{"formula": "Si2Al3", "sg": "R-3m", "xc": "HSE06 hybrid DFT", "calculated E_gap [eV]": 0.00}
{"formula": "Li2MgBr4", "sg": "Cmmm", "case": "+1.5% shear strain between [100] and [001]", "xc": "r2SCAN meta-GGA", "calculated smallest direct gap [eV]": 5.411}
{"formula": "GaAl3PAs3", "sg": "Cm", "xc": "PET-OMat-S (machine-learned potential)", "formation enthalpy [eV/atom]": -0.47}
{"formula": "Cs4K3RbTe4", "sg": "P-43m", "xc": "MACE-MPA-0 (machine-learned potential)", "mean atomic volume [Å³/atom]": 53.8}
{"formula": "ZrNiCuSi2", "sg": "I-4m2", "xc": "DFT-LDA", "formation enthalpy [eV/atom]": -0.72}
{"formula": "ScZr3C", "sg": "Pm-3m", "case": "on the lattice of ScZr3O", "xc": "DFT (PBEsol)", "frequency of the lowest Γ-point optical mode (negative values denote imaginary frequencies) [cm^-1]": 147.9}
{"formula": "ScTi2Al4", "sg": "I4/mmm", "xc": "DFT (PBEsol)", "resistivity ρ at 300 K [μΩ-cm]": 31.4}
{"formula": "TiCrRu4Ir2", "sg": "Cmmm", "xc": "PET-OMat-S (machine-learned potential)", "bulk modulus K [GPa]": 257}
{"formula": "ScGa2AlN4", "sg": "P-42m", "case": "-1.6% biaxial strain in the (100) plane", "xc": "r2SCAN meta-GGA", "unit-cell edge length c [Å]": 4.452, "ρ_calc [g/cm^3]": 4.723, "average nearest-neighbor distance [Å]": 1.934, "shortest Al nearest-neighbour distance [Å]": 1.897, "maximum distance from Al to its first-shell neighbors [Å]": 1.897, "(100) out-of-plane strain [%]": 1.850}
{"formula": "Rb2LiBi", "sg": "Cmcm", "case": "-1% biaxial strain in the (001) plane", "xc": "DFT (PBEsol)", "mean atomic volume [Å³/atom]": 39.6}
{"formula": "LaTiPt2Zn", "sg": "I-4m2", "case": "+2.25% biaxial strain in the (100) plane, other dimensions held", "xc": "DFT (PBEsol)", "remark": "without LO-TO splitting", "highest-frequency Γ mode without LO–TO splitting [cm^-1]": 210}
{"formula": "W2AgRh", "sg": "Pmm2", "case": "on the lattice of W2IrRh", "xc": "r2SCAN+SOC", "N(E) within ~0.2 eV of EF [states/eV per atom]": 0.603, "average band velocity magnitude at EF [10⁵ m/s]": 4.247}
{"formula": "CdPbO3", "sg": "R-3", "xc": "DFT-LDA", "formation enthalpy [eV/atom]": -1.22}
{"formula": "wurtzite boron monophosphide", "xc": "evGW0@PBEsol", "calculated smallest direct gap [eV]": 3.734, "experimental value": "BP (F-43m): smallest direct gap = 4.25 eV (film, photo- and electroreflectance)"}
{"formula": "Mg3ZnO4", "sg": "Pmmm", "case": "-2.4% biaxial strain in the (001) plane", "xc": "DFT (PBEsol)", "remark": "without LO-TO splitting", "highest-frequency Γ mode without LO–TO splitting [cm^-1]": 576}
{"formula": "K4CdAs2", "sg": "R-3m", "case": "at 2 GPa", "xc": "LAK", "hole effective mass (harmonic mean over directions) [m_e]": 2.106}
{"formula": "MgYPdAu", "sg": "F-43m", "xc": "MS2", "formation enthalpy [eV/atom]": -0.75}
{"formula": "HgZn4Se2Te3", "sg": "R3m", "xc": "Stillinger-Weber (force field)", "mean atomic volume [Å³/atom]": 26.9}
{"formula": "HfTaAsP", "sg": "P63mc", "xc": "DFT-LDA", "N(E) within ~0.2 eV of EF [states/eV per atom]": 0.403}
{"formula": "Hf2AlSi2", "sg": "Immm", "case": "-1.6% biaxial strain in the (010) plane", "xc": "SG4", "N(E) within ~0.2 eV of EF [states/eV per atom]": 0.390, "E_strain [meV/atom]": 7.438, "avg. in-plane stress (+ = tension) [GPa]": -4.482}
{"formula": "In2PBi", "sg": "P3m1", "xc": "MACE-MPA-0 (machine-learned potential)", "formation enthalpy [eV/atom]": -0.04}
{"formula": "Hf3S2SeTe3", "sg": "R3", "case": "-3% biaxial strain in the (0001) plane, other dimensions held", "xc": "rVV10", "frequency of the lowest Γ-point optical mode (negative values denote imaginary frequencies) [cm^-1]": 64.55}
{"formula": "Pb3HgTe4", "sg": "R3m", "xc": "DFT (PBEsol)", "formation enthalpy [eV/atom]": -0.12}
{"formula": "Ta2MoN3", "sg": "R32", "xc": "HSE06 hybrid DFT", "remark": "without LO-TO splitting", "highest-frequency Γ mode without LO–TO splitting [cm^-1]": 598}
{"formula": "BaSrPt2Ga2Sn4", "sg": "Amm2", "xc": "DFT (PBEsol)", "mean atomic volume [Å³/atom]": 24.1}
{"formula": "Ag2CdTiS2Te2", "sg": "Fmm2", "xc": "HSE06 hybrid DFT", "calculated smallest direct gap [eV]": 1.185}
{"formula": "SrYZn2Ga2", "sg": "P-3m1", "xc": "DFT-LDA", "formation enthalpy [eV/atom]": -0.54}
{"formula": "In2S", "sg": "P-3m1", "xc": "PET-OMAD-S (machine-learned potential)", "remark": "without LO-TO splitting", "highest-frequency Γ mode without LO–TO splitting [cm^-1]": 156}
{"formula": "AgPF4", "sg": "P4/mmm", "xc": "r2SCAN meta-GGA", "frequency of the lowest Γ-point optical mode (negative values denote imaginary frequencies) [cm^-1]": -475.2, "average high-frequency dielectric constant": 3.994, "isotropically averaged refractive index n(λ → ∞)": 1.998}
{"formula": "AgSnGaF6", "sg": "P3", "case": "+3% biaxial strain in the (0001) plane, other dimensions held", "xc": "RS-DDH", "calculated E_gap [eV]": 6.40}
{"formula": "ZnGa2SiAs4", "sg": "I-42m", "case": "+2% biaxial strain in the (100) plane", "xc": "optB88-vdW", "calculated smallest direct gap [eV]": 0.377}
{"formula": "BaAsBS4", "sg": "C2/m", "xc": "r2SCAN meta-GGA", "mean bond length between the As site and its 3 nearest neighbours [Å]": 2.304}